First-principles data

According to r²SCAN, F substituting for O (next to 2 Ru) in Ba2TaRuO6 (space group Cmmm) (1 in 18) has a N(E) within ~0.4 eV of EF of 0.116 states/eV per atom, a spin polarisation in the vicinity of the Fermi level of -55.81 %, a net spin magnetization integrated over the cell of 2 μ_B and a largest local magnetic moment (spin contribution) of 0.755 μ_B.
Measurements on bulk WO2Cl2 (Cc) find a band gap of 2.8 eV (UV-vis diffuse reflectance). At the MGGAC level, a two-dimensional crystal of WO2Cl2 (tungsten dichloride dioxide) (space group #9) (3-layer-thick film) shows a calculated electronic band gap of 2.67 eV.
According to r2SCAN+rVV10, a neutral Ti vacancy in Ta2TiO6 (space group #136) (periodic cell with 36 atoms) has a N(E) within ~0.4 eV of EF of 0.215 states/eV per atom, a spin polarisation in the vicinity of the Fermi level of 52.65 %, a net spin magnetization integrated over the cell of 3.99 μ_B and a largest local magnetic moment (spin contribution) of 0.856 μ_B.
At the r²SCAN level, rutile-type iridium oxide (100) (11.2 Å thick) (remark: doubtful: it includes the strain energy of another functional's geometry) shows a surface energy σ of 2.35 J/m2.